Calculations on rhombohedral perovskite potassium niobate with r2SCANh yield a heat of formation of -2.78 eV atom⁻¹. In the lab, KNbO3 (orthorhombic perovskite, Amm2) shows a formation enthalpy of -1336 kJ/mol (powder, 298 K, oxide melt solution calorimetry with thermochemical cycle).

Calculations on In<sub>4</sub>PdCa (space group No. 63) with r2SCAN meta-GGA yield a heat of formation of -0.53 eV atom⁻¹.

With DFT (PBE), we obtain for Mn<sub>2</sub>Li<sub>10</sub>O<sub>7</sub> (space group No. 5) a heat of formation of -1.75 eV atom⁻¹.

Calculations on PbB<sub>2</sub>O<sub>3</sub>F<sub>2</sub> (space group No. 157) with HSE06 hybrid DFT yield a heat of formation of -2.49 eV atom⁻¹.

With r2SCAN meta-GGA, we obtain for Nb<sub>3</sub>CaO<sub>6</sub> (space group No. 71) a heat of formation of -2.88 eV atom⁻¹.

With r2SCAN meta-GGA, we obtain for Pt<sub>9</sub>Ca<sub>2</sub>B<sub>4</sub> (space group No. 164) a heat of formation of -0.64 eV atom⁻¹.

Calculations on CrMnLiF<sub>6</sub> (space group No. 102) with r2SCAN+U yield a heat of formation of -3.07 eV atom⁻¹.

Calculations on Li5Fe2N4 (space group I222) with r2SCAN+rVV10 yield a heat of formation of -0.51 eV atom⁻¹.

Calculations on Sr2LaF7 (space group P3m1) with HSE06 hybrid DFT yield a heat of formation of -4.14 eV atom⁻¹.

With DFT (PBE), we obtain for PbPt<sub>2</sub>Gd (space group No. 194) a heat of formation of -0.74 eV atom⁻¹.

Calculations on VRbCl<sub>3</sub> (space group No. 194) with r2SCAN meta-GGA yield a heat of formation of -1.99 eV atom⁻¹.

Calculations on MgFeS<sub>2</sub>O<sub>8</sub> (space group No. 12) with r2SCAN+U yield a heat of formation of -1.93 eV atom⁻¹.

Calculations on AlTl<sub>2</sub>KF<sub>6</sub> (space group No. 225) with HSE06 hybrid DFT yield a heat of formation of -2.84 eV atom⁻¹.

With HSE06 hybrid DFT, we obtain for Ra<sub>3</sub>SnO<sub>6</sub> (space group No. 65) a heat of formation of -2.08 eV atom⁻¹.

Calculations on Gd4CO4 (space group R-3m) with r2SCAN meta-GGA yield a heat of formation of -2.84 eV atom⁻¹.

Calculations on Fe<sub>2</sub>AgOF<sub>5</sub> (space group No. 44) with HSE06 hybrid DFT yield a heat of formation of -2.15 eV atom⁻¹.

With r2SCAN+rVV10, we obtain for Ba2InO3F (space group P4/nmm) a heat of formation of -2.88 eV atom⁻¹.

With r2SCAN+rVV10, we obtain for CsAg3HgTe3 (space group Cmme) a heat of formation of -0.35 eV atom⁻¹.

Calculations on SnTiCr<sub>2</sub>O<sub>8</sub> (space group No. 44) with r2SCAN+U yield a heat of formation of -2.28 eV atom⁻¹.

Calculations on Ni8O9 (space group C2/m) with r2SCAN+U yield a heat of formation of -1.10 eV atom⁻¹.

With DFT (PBE), we obtain for NdCr2B6 (space group Immm) a heat of formation of -0.53 eV atom⁻¹.

Calculations on Mo3Sb7 (space group Im-3m) with r2SCAN+D4 yield a heat of formation of -0.03 eV atom⁻¹.

With r2SCAN meta-GGA, we obtain for Mn4SeS3 (space group P-43m) a heat of formation of -1.07 eV atom⁻¹.

Calculations on RbMnCl4 (space group P21/c) with r2SCAN+U+rVV10 yield a heat of formation of -1.61 eV atom⁻¹.

With r2SCAN meta-GGA, we obtain for CaRu2GeSi (space group P4/nmm) a heat of formation of -0.67 eV atom⁻¹.

With DFT (PBE), we obtain for NbOBr2 (space group C2) a heat of formation of -1.59 eV atom⁻¹.

With r2SCAN+U, we obtain for FeLiRb<sub>2</sub>F<sub>6</sub> (space group No. 123) a heat of formation of -2.94 eV atom⁻¹.

With r2SCAN meta-GGA, we obtain for AlHo (space group No. 57) a heat of formation of -0.48 eV atom⁻¹.

Calculations on Co<sub>2</sub>BeLi<sub>2</sub>F<sub>8</sub> (space group No. 24) with r2SCAN+U yield a heat of formation of -2.83 eV atom⁻¹.

With r2SCAN meta-GGA, we obtain for Mn<sub>2</sub>MgS<sub>3</sub> (space group No. 193) a heat of formation of -1.26 eV atom⁻¹.

With r2SCAN meta-GGA, we obtain for Zn<sub>14</sub>Pd<sub>3</sub>Ca<sub>2</sub> (space group No. 166) a heat of formation of -0.38 eV atom⁻¹.

Calculations on Cu3S2 (space group P-4m2) with r2SCAN meta-GGA yield a heat of formation of -0.23 eV atom⁻¹.